We ran r²SCAN on TlAg2InCl6 [R-3] and found that its highest Γ-point phonon frequency of the simulation cell is 261.7 1/cm.

We ran MACE-MPA-0 (machine-learned potential) on BaAu2SnTe4 [I222] and found that its E_form is -0.58 eV/atom.

We ran r²SCAN+D3(BJ) on Y2H2SeS3 [Pm] (-1.5% uniaxial strain along [010]) (remark: without LO-TO splitting) and found that its highest-frequency Γ mode without LO–TO splitting is 2642 1/cm.

When MgCd2SeTe2 [Cm] (at 4 GPa) is calculated with GGA-PBEsol, the average volume per atom is 29.3 Å³/atom.

When Rh3Al [P63/mmc] is calculated with PBEsol+DMFT, the computed band gap is 0.00 eV.

We ran SevenNet-0+D3(BJ) (machine-learned potential) on Ca2AlSbO6 [C2/m] and found that its E_form is -2.69 eV/atom.

We ran PET-OMAD-S (machine-learned potential) on CsNaS [P-6m2] and found that its C44 is 7.88 GPa, its Poisson's ratio from the Hill-averaged bulk and shear moduli is 0.293, its aggregate compressional wave velocity V_P is 3.232 km/s, its S-wave velocity of the polycrystalline material is 1.750 km/s and its elastic Debye temperature θ_D is 184.6 K.

We ran r²SCAN on ordered Hg0.4Zn0.6Se0.8Te0.2 [R3m] and found that its E_form is -0.54 eV/atom.

We ran Stillinger-Weber (force field) on ordered Cd0.2Hg0.8Se0.6Te0.4 [Imm2] (+1.6% biaxial strain in the (001) plane) (remark: without LO-TO splitting) and found that its highest-frequency Γ mode without LO–TO splitting is 228 1/cm.

We ran DFT-LDA on ordered In0.5Ga0.5As0.25P0.5Sb0.25 [P2] and found that its average volume per atom is 24.9 Å³/atom.

When FePt2In [P4/mmm] is calculated with r²SCAN (remark: not the ground state; without LO-TO splitting), the highest-frequency Γ mode without LO–TO splitting is 240 1/cm.

When brownmillerite Sr2In2O5 (-1.6% uniaxial strain along [100]) is calculated with SG4, the average volume per atom is 15.5 Å³/atom. When unstrained Sr2In2O5 (Ima2) is measured, the volume is 15.46 Å³/atom (diffraction).

When Sr2LaFeRu2O9 [P-3m1] is calculated with HSE, the DOS near E_F (about ±0.4 eV) is 0.113 states/eV per atom, the spin polarization near the Fermi level is -100 % and the maximum spin magnetic moment on a single atom is 4.061 Bohr magnetons.

When Hf3Rh3Ni2B [P-62m] is calculated with GGA-PBEsol, the average volume per atom is 13.9 Å³/atom.

We ran SG4 on CaPd2 [Imma] and found that its average volume per atom is 19.7 Å³/atom.

We ran r²SCAN+SOC on rhombohedral LaAlO3 [R-3c] and found that its average volume per atom is 10.9 Å³/atom. Measurements on LaAlO3 (R-3c) find a volume of 10.85 Å³/atom (diffraction).

We ran QSGW on GaAlInB2N5 [Cm] and found that its computed lowest direct band-gap energy E_dir is 3.918 eV.

We ran r²SCAN on Sr2Ca2Mg2AsP3 [Cm] and found that its computed lowest direct band-gap energy E_dir is 1.696 eV.

When Ti2Ru3Sb2 [R3m] is calculated with PET-MAD-S 1.6 (machine-learned potential), the average volume per atom is 16.7 Å³/atom.

When Mo2RuAl [P4mm] is calculated with HSE, the DOS near E_F (about ±0.2 eV) is 0.637 states/eV per atom and the mean magnitude of the group velocity on the Fermi surface is 3.553 10⁵ m/s.

We ran rev-vdW-DF2 on AgIn2SbTe2 [I-4m2] (remark: without LO-TO splitting) and found that its highest-frequency Γ mode without LO–TO splitting is 170 1/cm.

We ran r²SCAN on SrSnWO6 [P312] and found that its E_form is -2.42 eV/atom.

We ran HSE on TlCu2Bi [Pmmn] (remark: without LO-TO splitting) and found that its highest-frequency Γ mode without LO–TO splitting is 192 1/cm.

We ran PET-OMat-S (machine-learned potential) on TaNb2Mo5 [I4/mmm] and found that its G_Hill is 76.44 GPa, its polycrystalline Young's modulus (Hill) is 205.9 GPa, its C11 is 370.8 GPa, its C12 is 150.1 GPa, its C13 is 151.5 GPa and its C33 is 369.9 GPa.